crystal  space group  case  functional  remark  result  experimental value
LiSbBr4  P2/m, no. 10  -  HSE06+D3  -  E_f -1.0 eV atom⁻¹  -
CoIBr  I2_12_12_1, no. 24  -  r²SCAN+U+rVV10  -  maximum local magnetic moment 2.56 Bohr magnetons; μ_0M_s 0.00 T; energy of the lowest non-ferromagnetic order relative to the ferromagnetic state -28 meV per magnetic atom  -
TlBr  P4_2/nmc, no. 137  -  r²SCAN+rVV10  -  atomic volume 34 Å3/atom  TlBr (Pm-3m): volume 31.52 Å³/atom (diffraction)
Rb2Ti5O8N2  Cm, no. 8  -  r²SCAN+rVV10  -  incompressibility 88 GPa  -
Sr(OH)Cl·2H2O  Cm, no. 8  -  r²SCAN+rVV10  -  E_f -1.6 eV atom⁻¹  -
RbCaBi  P4/nmm  -  r²SCAN+rVV10  -  net magnetization 0.0 Bohr magnetons per atom  -
ThMnNi4  Cmmm, no. 65  -  r²SCAN  -  atomic volume 14 Å3/atom  -
BaSrFe4O8  P-31m, no. 162  -  GGA-PBE  -  net magnetization 0.0 Bohr magnetons per atom  -
La2Hg2O2Te3  I-4m2, no. 119  -  r²SCAN  -  atomic volume 27 Å3/atom  -
L12 TiCo3  -  -  r²SCAN  -  incompressibility 201 GPa  -
(C4H6O2)(Br2)  P-1, no. 2  gap: HSE06, wavelength: 589, thickness: 500  r²SCAN+D4 with independent particles and HSE06's gap, where absorption reaches 1 per μm  by direct transitions alone, 0.05 eV above the indirect gap  photon energy at which the absorption coefficient reaches 1 μm⁻¹ 3.38 eV  -
HfGeS3  P21/m  -  HSE06+D3  -  E_f -1.2 eV atom⁻¹  -
NaCu3Mn4O12  Im-3, no. 204  -  r²SCAN  -  volumetric mass density 5.71 g/cm3; cohesive energy Ec 4.58 eV atom⁻¹; D(EF) 0.29 per eV per atom  -
BaSeF  Cmce, no. 64  -  r²SCAN+rVV10  -  net magnetization 0.0 Bohr magnetons per atom  -
BaMnN2  Cmce, no. 64  -  PBEsol+DMFT at 600 K, paramagnetic  -  effective mass enhancement from dynamical mean-field theory 1.8; Sommerfeld parameter γ per f.u. in dynamical mean-field theory (DMFT) 16.3 mJ/(mol K²); highest DMFT-calculated instantaneous local moment along the quantization axis 2.11 Bohr magnetons; largest dynamically screened local magnetic moment along a single axis in the paramagnetic phase (DMFT) 0.8 Bohr magnetons; PM-state E_gap (DMFT) 0.0 eV  -
Rb2RhInH6  Fm-3m, no. 225  -  r²SCANh  -  net magnetization 0.0 Bohr magnetons per atom  -
Mn5GeTe3  P4/nmm  -  r²SCAN+rVV10  -  E_f -0.4 eV atom⁻¹  -
GdScO3  Pnma  -  r²SCAN  -  volumetric mass density 6.64 g/cm3; formation energy with respect to competing phases -6 meV per atom; cohesive energy Ec 7.11 eV atom⁻¹  density 6.638 g/cm³ (perovskite, from unit-cell volume)
Cs2RbInCl6  R-3, no. 148  -  HSE  -  computed VBM–CBM gap 5.3 eV  -
Zn2Ru2O7  P-31m, no. 162  -  r²SCAN  -  maximum local magnetic moment 1.44 Bohr magnetons; μ_0M_s 0.00 T; energy of the lowest non-ferromagnetic order relative to the ferromagnetic state -19 meV per magnetic atom  -
Mn3Co4Si  Im-3m  -  r²SCAN  -  maximum local magnetic moment 3.05 Bohr magnetons; μ_0M_s 1.70 T; unsigned degree of spin polarisation at EF 92 %; energy of the lowest non-ferromagnetic order relative to the ferromagnetic state 98 meV per magnetic atom  -
CuVO3  P-1, no. 2  -  the learned potential PET-OMATPES, at its own relaxed structure and not DFT's  -  mean atomic volume of the MLFF-optimized structure 12.25 Å3/atom; formation energy ΔEf with structures relaxed and evaluated by a machine-learned interatomic potential -1.811 eV atom⁻¹; energy relative to competing phases from a machine-learning potential at its own optimized geometries 80 meV per atom  -
Re2OsC  P-3m1, no. 164  -  r²SCAN  -  atomic volume 12 Å3/atom  -
Tl2ScS2Cl  P2_1/m, no. 11  -  r²SCAN  -  computed VBM–CBM gap 1.8 eV  -